{"compound": "monoclinic TiPbBa₂O₆", "space_group": "Pc, monoclinic", "method": "r²SCAN", "volume [Å3/atom]": 14.4}
{"compound": "monoclinic IrSnTe", "space_group": "P2₁/c, monoclinic", "method": "r2SCAN+rVV10", "volume [Å3/atom]": 22.4}
{"compound": "Y2MoN4", "space_group": "Pnma", "method": "HSE", "volume [Å3/atom]": 15.2}
{"compound": "trigonal COSP₇F₃₅", "space_group": "P3m1, trigonal", "method": "r2SCAN+rVV10", "volume [Å3/atom]": 13.4}
{"compound": "Mg2Nb2O7", "space_group": "C2/m", "method": "HSE", "volume [Å3/atom]": 13.5}
{"compound": "cubic HgNi", "space_group": "Pm3̄m, cubic", "method": "r²SCAN", "volume [Å3/atom]": 15.1, "experiment": "HgNi (P4/mmm): volume = 13.98 Å³/atom (diffraction)"}
{"compound": "triclinic Co₁₆Si₇BP₈", "space_group": "P1, triclinic", "method": "r²SCAN", "volume [Å3/atom]": 11.1}
{"compound": "Hg9Se", "space_group": "P-1", "method": "r2SCAN+rVV10", "volume [Å3/atom]": 25.3}